First-principles data

formula, symmetry, system, functional, remark, result, experiment
(110)-oriented H6 Os1 Sr2 surface, Fm3̄m, slab thickness = 5.3 Å, HSE06, -, surface energy 0.69 J/m2, -
NbW4CN4, P3m1, "B substituting for N (site 2 of 4), 1 in 16", LDA, -, density of states within about 0.4 eV of the Fermi level 0.364 states/eV per atom, -
Al1 Hf1 Pt1, P6̄2c, "point defect Ni_Pt (9-fold site), substituted fraction x = 1/12", HSE06, -, substitution energy 1.50 eV, -
(110)-oriented Au1 Nb1 Zr2 surface, P4/mmm, slab thickness = 4.8 Å, r²SCAN+SOC, -, work function 3.97 eV, -
Hg1 S4 Te1 Zn4, Cm, -, PBE0, -, calculated band gap 0.55 eV, -
Hf1 Mo2 N4 Nb1, P3m1, "point defect W_Nb, substituted fraction x = 1/4", HSE06, -, density of states within about 0.4 eV of the Fermi level 0.366 states/eV per atom, -
Al3 Fe1 Si2 Zr3, P31m, "neutral point defect Fe_Si, 27-atom supercell, referenced to the pure elements", r2SCAN, -, formation energy 1.24 eV, -
Ca1 Mg1 Y1 Zn1, -, "(110) slab, approximately 10 Å thick, with Li on the outermost Ca sites", optB88-vdW, -, calculated band gap 0.00 eV, -
(100)-oriented As1 Pd1 Y1 surface, Pnma, slab thickness = 10.4 Å, HSE06, -, calculated smallest direct gap 0.164 eV, -
(110)-oriented Ba1 Ca8 Sr4 surface, C2/m, slab thickness = 10.3 Å, HSE06, doubtful: it includes the strain energy of another functional's geometry, surface energy 0.47 J/m2, -
(001)-oriented N5 Nb3 Ti2 surface, C2/m, slab thickness = 4.8 Å, CHGNet 0.3.0 (machine-learned potential), -, surface energy 0.87 J/m2, -
Al2 Ga1 In3 P6, C222, -, HSE06, -, formation energy -0.47 eV/atom, -
Cd5 Mg1 Te6, Cm, -, PBEsol, -, volume 34.0 Å³/atom, -
(101̄0)-oriented Co1 Ir2 Ru3 surface, P3̄m1, slab thickness = 9.2 Å, LDA, -, calculated band gap 0.00 eV, -
(010)-oriented S1 Sc5 Se4 surface, Immm, slab thickness = 10.7 Å, HSE06, doubtful: it includes the strain energy of another functional's geometry, surface energy 0.38 J/m2, -
CaCo2SiGe, I4mm, "neutral Ge vacancy, 25-atom cell, from the pure elements", r²SCAN+SOC, -, formation energy 3.48 eV, -
Cd6 S5 Se1, C222, "point defect P_S (site 2 of 3), substituted fraction x = 1/10", r2SCAN, doubtful, net spin moment of the cell 0.407 μB; largest spin moment on one atom 0.162 μB, -
Ge1 N8 Y6 Zn1, P4̄2m, "neutral point defect Va_N (next to 3 Y and 1 Zn), periodic cell with 32 atoms", r2SCAN, -, mean outward shift of the defect site's first shell of neighbours 0.093 Å; largest shift of a host atom 0.255 Å, -
Al3 Co3 Ta2, P4̄m2, "point defect Ga_Co (next to 4 Al, 4 Co and 4 Ta), substituted fraction x = 1/12", HSE06, -, density of states within about 0.4 eV of the Fermi level 0.248 states/eV per atom; spin polarisation near the Fermi level -17.29 %; net spin moment of the cell 24.39 μB; largest spin moment on one atom 2.287 μB, -
1T-TiTe₂, -, "point defect Sb_Ti, substituted fraction x = 1/9", r²SCAN+D3(BJ), -, lattice constant a 3.858 Å; lattice constant c 6.491 Å; mean distance from the doped site to its 6 nearest neighbours 2.930 Å; change in volume per atom 3.268 %, -
Ba1 La1 Te2, P6₃/mmc, "neutral point defect Va_La, periodic cell with 32 atoms", r2SCAN, -, mean outward shift of the defect site's first shell of neighbours 0.027 Å; largest shift of a host atom 0.057 Å, -
Ca6SbP5, P31m, -, HSE06, doubtful: it includes the strain energy of another functional's geometry, energy of mixing from CaP and CaSb in the P-62m structure 36.97 meV/atom, -
(100)-oriented Ir2 Sb1 Sn1 Sr1 surface, P4/nmm, slab thickness = 6.6 Å, HSE06, -, work function 3.75 eV, -
Ge3 Mg1 Sr1, Cmcm, -, PET-MAD-S 1.6 (machine-learned potential), without LO-TO splitting, highest zone-center phonon 271 cm-1, -
CaRuBi2O8, P2/m, "neutral Ca-on-Bi antisite, 24-atom cell", LDA, -, density of states within about 0.4 eV of the Fermi level 0.363 states/eV per atom, -
Mg3 O8 Sc2 Si1, Cm, "neutral point defect Mg_Sc (site 1 of 2), periodic cell with 28 atoms", HSE06, -, mean outward shift of the defect site's first shell of neighbours 0.053 Å; largest shift of a host atom 0.332 Å, -
Al1 B1 Ni3 Y1, P6/mmm, "neutral point defect Cᵢ, periodic cell with 36 atoms", r2SCAN, -, largest shift of a host atom 0.340 Å, -
Si2 Zr1, Cmcm, -, PBEsol, -, lattice constant a 3.674 Å; lattice constant b 14.57 Å; lattice constant c 3.657 Å; density 5.003 g/cm³; mean distance to the nearest neighbour 2.566 Å; shortest distance between two atoms 2.411 Å, "a = 3.697, b = 14.74, c = 3.666 Å (powder, Debye-Scherrer X-ray diffraction, on the paper's own axes), density 4880 kg/m³, or 4.88 g/cm³ (orthorhombic)"
Nb3CrAl2C2, P3m1, "(11-20) surface, 6.1 Å film", HSE06, doubtful, work function 3.63 eV, -
Ag3BiSe4, Pmn21, "Cl substituting for Se (site 1 of 3), 1 in 16", r²SCAN+SOC, -, density of states within about 0.4 eV of the Fermi level 0.484 states/eV per atom, -
O1 V1, P4/nmm, "neutral point defect Va_V, periodic cell with 32 atoms", r2SCAN, doubtful, mean outward shift of the defect site's first shell of neighbours 0.018 Å; largest shift of a host atom 0.564 Å, -
(100)-oriented Cl4 Cs2 Mg1 surface, I4/mmm, slab thickness = 10.1 Å, r2SCAN, -, electron affinity 0.94 eV, -